{"compound": "YSc₂InN₄", "space_group": "P4mm", "system": "(001) biaxial strain, ε = -1.5%", "method": "r2SCAN", "volume [Å³/atom]": 12.4}
{"compound": "ZnCd₂Se₂Te", "space_group": "P3m1", "method": "PBEsol", "volume [Å³/atom]": 27.9}
{"compound": "tetragonal SiS₂", "lab value": "volume 21.34 Å³/atom (diffraction)", "method": "PET-MAD-S 1.6 (machine-learned potential)", "volume [Å³/atom]": 22.4}
{"compound": "In₂CO", "space_group": "R3̄m", "system": "uniaxial ε_[0001] = -2.4%, ε⊥ = 0", "method": "PBE", "density of states within about 0.2 eV of the Fermi level [states/eV per atom]": 0.185, "mean Fermi velocity [10⁵ m/s]": 4.775, "energy relative to the unstrained cell [meV/atom]": 5.878, "uniaxial stress, positive in tension [GPa]": -5.516}
{"compound": "HfZr₂TiO₈", "space_group": "C222", "system": "(001) biaxial strain, ε = +3%", "method": "HSE06", "calculated band gap [eV]": 4.59}
{"compound": "Pt₄Ni₄Ge₃Si₅", "space_group": "Pm", "method": "MACE-MPA-0 (machine-learned potential)", "remark": "without LO-TO splitting", "top optical phonon [cm-1]": 412}
{"compound": "TaVS5", "space_group": "I4mm", "method": "PET-OMat-S (machine-learned potential)", "volume [Å³/atom]": 32.1}
{"compound": "La₂CoCuSb₄", "space_group": "P4̄m2", "method": "PET-OMat-S (machine-learned potential)", "volume [Å³/atom]": 24.7}
{"compound": "ScSbSe₂Te", "system": "nanosheet", "method": "r2SCAN", "calculated smallest direct gap [eV]": 1.488}
{"compound": "LiMgSb", "space_group": "P4/nmm", "method": "PET-OMat-S (machine-learned potential)", "volume [Å³/atom]": 21.6}
{"compound": "Pb4SnSe5", "space_group": "I4/mmm", "system": "-2% biaxial strain in the (001) plane", "method": "LAK", "calculated band gap [eV]": 0.58}
{"compound": "TaNb2CN2", "space_group": "P3m1", "method": "PBE", "volume [Å³/atom]": 11.1}
{"compound": "MgZnF4", "space_group": "P-421m", "system": "+2% biaxial strain in the (001) plane", "method": "PBE", "energy relative to the unstrained cell [meV/atom]": 3.485, "mean in-plane stress, positive in tension [GPa]": 2.694}
{"compound": "WMoS3Se", "space_group": "P3m1", "system": "-3% uniaxial strain along [1-100]", "method": "PET-OMat-S+D3(BJ) (machine-learned potential)", "energy relative to the unstrained cell [meV/atom]": 10.88, "uniaxial stress, positive in tension [GPa]": -6.475}
{"compound": "In₂GaAlO₆", "space_group": "R3", "method": "r2SCAN", "mean electron mass [m_e]": 0.25}
{"compound": "GaAlN2", "space_group": "Pmn21", "system": "at 2 GPa", "method": "PBEsol", "calculated band gap [eV]": 2.97}
{"compound": "chalcopyrite AgInSe₂", "lab value": "volume 27.27 Å³/atom (diffraction)", "method": "PET-OMat-S (machine-learned potential)", "volume [Å³/atom]": 29.0}
{"compound": "high-temperature clinoenstatite (MgSiO₃)", "space_group": "C2/c", "method": "LDA", "energy relative to the Pbcn structure [meV/atom]": 0.920}
{"compound": "Ti₅SiN₈", "space_group": "I4̄", "system": "uniaxial strain ∥ [100]: -1%", "method": "PBE", "lattice constant c [Å]": 6.995, "density [g/cm³]": 3.655, "shortest distance from Si to its first shell of neighbours [Å]": 1.776, "longest distance from Si to its first shell of neighbours [Å]": 1.777, "mean transverse strain [%]": 0.426}
{"compound": "Zn3P2", "space_group": "Pn-3m", "system": "at 12 GPa", "method": "r2SCAN", "density of states within about 0.2 eV of the Fermi level [states/eV per atom]": 0.081}
{"compound": "AsI₃", "system": "nanosheet, biaxial in-plane strain ε = +0.5%", "method": "WC", "ionization energy [eV]": 6.16}
{"compound": "SnSiO4", "space_group": "P63mc", "method": "PBE0@PBE", "calculated band gap [eV]": 5.69}
{"compound": "theta-TaN", "space_group": "P6̄m2", "method": "PET-MAD-S 1.6 (machine-learned potential)", "elastic constant C44 [GPa]": 205.8}
{"compound": "FeCo4", "space_group": "C2/m", "system": "+2% uniaxial strain along [100]", "method": "PBEsol", "volume [Å³/atom]": 10.7}
{"compound": "Ba₂ZrHfO₆", "space_group": "P4/mmm", "method": "PBE", "remark": "doubtful", "hole mass (harmonic mean over directions) [m_e]": 1.219}
{"compound": "Sr₂ScNbO₆", "space_group": "P4/mmm", "method": "MACE-MPA-0 (machine-learned potential)", "energy of formation [eV/atom]": -3.19}
{"compound": "Ga₃B₃N₄Sb₂", "space_group": "P3m1", "method": "PBE+rVV10L", "remark": "doubtful: it includes the strain energy of another functional's geometry", "energy of formation [eV/atom]": 0.39}
{"compound": "B1 InN", "lab value": "InN (F-43m): highest zone-centre phonon 457 cm⁻¹ (film, Raman scattering)", "method": "PBE", "remark": "without LO-TO splitting", "top optical phonon [cm-1]": 251}
{"compound": "CaCdGeSe₃", "space_group": "P6̄", "method": "PET-OMat-S (machine-learned potential)", "remark": "without LO-TO splitting", "top optical phonon [cm-1]": 169}
{"compound": "sarcopside-type Ni₃P₂O₈", "method": "PBE+U", "largest spin moment on one atom [μB]": 1.823}
{"compound": "ordered In₀.₈Al₀.₂P", "space_group": "R3m", "method": "PBEsol", "density [g/cm³]": 4.373, "mean distance to the nearest neighbour [Å]": 2.486, "lattice constant a [Å]": 4.098, "lattice constant c [Å]": 50.22, "mean distance from the P site to its 4 nearest neighbours [Å]": 2.511}
{"compound": "InPO₃", "space_group": "R3m", "system": "uniaxial strain ∥ [112̄0]: -0.75%", "method": "rev-vdW-DF2", "lattice constant c [Å]": 6.811, "density [g/cm³]": 5.420, "mean distance to the nearest neighbour [Å]": 1.684, "shortest distance from P to its first shell of neighbours [Å]": 1.543, "longest distance from P to its first shell of neighbours [Å]": 1.544, "mean transverse strain [%]": 0.178}